DFT results

Calculations on HfSiO4 [F-43m] with MACE-MPA-0 (machine-learned potential) yield a shear modulus (Hill average) of 20.44 GPa, a Young's modulus (Hill average) of 57.65 GPa, an elastic constant C11 of 125.8 GPa, an elastic constant C12 of 97.02 GPa, an elastic constant C44 of 25.90 GPa and a Poisson's ratio (Hill average) of 0.410. Measurements on HfSiO4 (I41/amd) find a Young's modulus of 297 GPa (powder, nanoindentation).